With GGA-PBEsol, we obtain for CsKPbZn (Ama2) a calculated bandgap of 0.37 eV.
Calculations on MoO12W3 (I4mm) with HSE yield a calculated bandgap of 1.47 eV.
Calculations on C10H8BrN3O2 (P2_1/m) (ε_biax = +2% in the (001) plane, all other strains zero) with r²SCAN+D3(BJ) yield a calculated bandgap of 2.61 eV.
With HSE, we obtain for Zr2Al3 (Fdd2) (-3% biaxial strain in the (001) plane) a calculated bandgap of 0.00 eV.
Calculations on Co2NiGa (P4/mmm) with GAM yield a calculated bandgap of 0.00 eV.
With GGA-PBEsol, we obtain for C4HfNb2W (R3m) a calculated bandgap of 0.00 eV.
Calculations on BO2SeY (Cmc2_1) with r²SCAN yield a calculated bandgap of 2.77 eV. Experiment gives it a band gap of 3.45 eV (optical).
With CAM-B3LYP, we obtain for AlCoInSe4 (I-4) a calculated bandgap of 5.05 eV.
With HSE03, we obtain for C4N5Se3 (P-1) (ε_biax = +2% in the (001) plane, all other strains zero) a calculated bandgap of 0.00 eV.
With HSE06+D3(BJ), we obtain for SnPt4S10 (C2/m) (at 3 GPa) a calculated bandgap of 0.98 eV.
Calculations on Mo2S3Se3Ti (Cm) with HSE06+D3(BJ) yield a calculated bandgap of 0.57 eV.
With PBEsol+DMFT, we obtain for CuRuSrZn (R3m) a calculated bandgap of 0.00 eV.